DFT results

Formula, Space group, System, Theory, Remark, Result, measured
CdHg3Se4, Pmn2_1, "P dopant on a Se site (site 1 of 3), substitution level 1/16", r2SCAN, -, a-axis length 8.681 Å; unit-cell parameter b 7.517 Å; lattice parameter c 7.126 Å; average bond length at the dopant site (4 nearest neighbors) 2.467 Å; relative change in volume per atom -1.248 %, -
HgO, P3_221, -, r2SCAN+rVV10, -, a-axis length 3.567 Å; lattice parameter c 8.731 Å, "a = 3.577, c = 8.681 Å (diffraction)"
graţianite (MnBi2S4), -, -, r2SCAN, not the ground state, a-axis length 12.71 Å; unit-cell parameter b 3.920 Å; lattice parameter c 14.91 Å, -
TiTa2Mo, Immm, "Sn dopant on a Ta site, substitution level 1/18", r2SCAN, -, a-axis length 3.251 Å; unit-cell parameter b 4.625 Å; lattice parameter c 9.148 Å; average bond length at the dopant site (14 nearest neighbors) 3.042 Å; relative change in volume per atom 0.506 %, -
Mg2CuAs2O8, P-1, -, HSE06, -, a-axis length 5.076 Å; unit-cell parameter b 5.363 Å; lattice parameter c 6.640 Å; mass density 4.115 g/cm3; mean nearest-neighbour (NN) spacing 1.743 Å; closest atom–atom distance 1.654 Å, -
Si4GeSn3, Amm2, -, PBEsol, -, a-axis length 4.173 Å; unit-cell parameter b 8.204 Å; lattice parameter c 11.83 Å, -
cotunnite HfO2, Pnma, "Co dopant on a Hf site, 12.5% Co-doped", r2SCAN, -, a-axis length 5.545 Å; unit-cell parameter b 3.325 Å; lattice parameter c 6.404 Å; average bond length at the dopant site (9 nearest neighbors) 2.298 Å; relative change in volume per atom -0.748 %, -
Ba2In5Ga3, C222, "Zn dopant on an In site (site 2 of 4), substitution level 1/15", r2SCAN, -, a-axis length 6.811 Å; unit-cell parameter b 6.778 Å; lattice parameter c 11.61 Å; average bond length at the dopant site (4 nearest neighbors) 2.822 Å; relative change in volume per atom -1.459 %, -
Ti4Co7Ge6, Im-3m, "Bi dopant on a Ge site, substitution level 1/12", r2SCAN, -, a-axis length 7.656 Å; average bond length at the dopant site (5 nearest neighbors) 2.543 Å; relative change in volume per atom 2.598 %, -
Ba5Bi3, P6_3/mcm, "Cs dopant on a Ba site (14-fold site), substitution level 1/20", r2SCAN, -, a-axis length 10.35 Å; lattice parameter c 7.905 Å; average bond length at the dopant site (14 nearest neighbors) 4.056 Å; relative change in volume per atom 0.651 %, -
Hf2PdCu2, P4/mbm, "Ag dopant on a Pd site, substitution level 1/6", r2SCAN, -, a-axis length 6.878 Å; lattice parameter c 3.452 Å; average bond length at the dopant site (4 nearest neighbors) 2.709 Å; relative change in volume per atom 0.655 %, -
Hf3Zr3AuSb2, P31m, "Pb dopant on a Sb site, substitution level 1/6", r2SCAN, -, a-axis length 7.773 Å; lattice parameter c 3.777 Å; average bond length at the dopant site (9 nearest neighbors) 3.027 Å; relative change in volume per atom 0.485 %, -
In2GaP3, R3, "Si substituting for In (site 2 of 2), 1 in 16", r2SCAN, -, a-axis length 7.009 Å; lattice parameter c 19.97 Å; average bond length at the dopant site (4 nearest neighbors) 2.293 Å; relative change in volume per atom -0.907 %, -
LuVO4, C2/c, "La substituting for Lu, 1 in 4", r2SCAN, -, a-axis length 7.132 Å; unit-cell parameter b 11.23 Å; lattice parameter c 5.044 Å; average bond length at the dopant site (8 nearest neighbors) 2.460 Å; relative change in volume per atom 4.335 %, -
V2NbMoS8, Imm2, "Ti dopant on a vanadium site, substitution level 1/4", rVV10, -, a-axis length 3.284 Å; unit-cell parameter b 24.19 Å; lattice parameter c 5.691 Å; average bond length at the dopant site (6 nearest neighbors) 2.443 Å; relative change in volume per atom 1.133 %, -
CdSbO2F, P2_1/m, -, HSE06+D3, -, a-axis length 5.392 Å; unit-cell parameter b 3.931 Å; lattice parameter c 7.456 Å; mass density 6.052 g/cm3; mean nearest-neighbour (NN) spacing 2.058 Å; lattice angle β of the conventional cell 98.00 degrees, -